With DFT-r2SCAN, we obtain for a germanium atom occupying a gallium lattice site (Ge_Ga) in GaMn4Hf (F-43m) (1 in 4) (remark: doubtful: the cells may be in different spin or electronic states, so their differences needn't come from the stated change) an average DOS within approximately ±0.4 eV of the Fermi level of 0.761 states/eV per atom, a spin polarisation in the vicinity of the Fermi level of -20.48 %, a net spin magnetisation per cell of 16.28 μ_B and a maximum atom-resolved spin moment of 2.945 μ_B.
With DFT-HSE06, we obtain for HgCd2Te3 (100) (Pmn2_1) (9.2 Å film) a surface energy σ of 0.19 J/m2.
In the lab, TaSn2 (Fddd) shows a volume of 22.04 Å³/atom (diffraction). With DFT-r2SCAN, we obtain for TaSn2 (I4/mcm) a mean atomic volume of 22.3 Å³ per atom.
With DFT-HSE06, we obtain for CrMoW (11-20) (P3m1) (4.3 Å film) a calculated bandgap of 0.00 eV.
With DFT-r2SCAN, we obtain for GaZnMg (010) (C2/m) (8.5 Å film) a workfunction of 4.39 eV.
With DFT-HSE06, we obtain for ordered Mg0.25Cd0.75S0.75Se0.25 (010) (Cm) (6.2 Å film) an ionisation energy of 6.50 eV.
Calculations on a neutral Pd-on-Fe antisite in FePtPd2 (P4/mmm) (32-atom cell) with DFT-PBEsol yield an average outward movement of the atoms coordinating the defect site of 0.036 Å and a greatest distance moved by any host atom of 0.041 Å.
Calculations on GaIr2Sr2Si (P4mm) with BEEF-vdW yield an average DOS within approximately ±0.4 eV of the Fermi level of 0.487 states/eV per atom.
Calculations on a barium atom occupying a rubidium lattice site (Ba_Rb) (site 1 of 2) in hexagonal Rb2GeF6 (P6_3mc) (1 in 8) with DFT-PBEsol (remark: doubtful: the cell isn't fully relaxed) yield a net spin magnetisation per cell of 0.440 μ_B and a maximum atom-resolved spin moment of 0.119 μ_B.
With DFT-PBEsol, we obtain for the (11-20) surface of LaLuO3 (P63/mmc) (3.8 Å film) a surface energy σ of 1.02 J/m2.
With DFT-HSE06, we obtain for Pd2Ca3 (100) (P4/mbm) (15.4 Å film) (remark: doubtful: it includes the strain energy of another functional's geometry) a surface energy σ of 0.76 J/m2.
With DFT-PBEsol, we obtain for Ni2Pd3Fe3Mn2 (110) (P4mm) (3.8 Å film) (remark: not the ground state) a mean nearest-neighbour (NN) spacing of 2.479 Å, a vertical distance between the film's topmost and bottommost nuclei of 2.153 Å and a minimum interatomic distance of 2.342 Å.
Calculations on the (11-20) surface of Mo2Ru4CuAl (R-3m) (6.4 Å film) with DFT-PBEsol yield an average DOS within approximately ±0.2 eV of the Fermi level of 0.870 states/eV per atom.
With DFT-r2SCAN, we obtain for Ga substituting for Mg in MgMoN2 (P63/mmc) (1 in 8) a calculated gap between the highest occupied and lowest unoccupied levels of 0.000 eV.
Calculations on neutral antisite tantalum on the aluminum sublattice (Ta_Al) (next to 5 Al, 8 Fe and 1 Ta) in Al3Fe4Ta (P4/mmm) (32-atom cell, from the pure elements) with BEEF-vdW (remark: doubtful: it includes the strain energy of another functional's geometry) yield an E_form of 0.25 eV.
Calculations on CoMn2O6 (C2/m) with DFT-r2SCAN (remark: not the ground state) yield a calculated bandgap of 0.61 eV.